Simulation summary

According to PBE, KYMo2O6 (space group P-6m2, No. 187) has a volume per atom of 13.5 Å^3/atom. In experiments on unstrained SnS (Pnma), the volume is 24.19 Å³/atom (diffraction). According to LDA, α-SnS (space group Pnma) (-1.2% biaxial strain in the (100) plane) has a volume per atom of 22.6 Å^3/atom.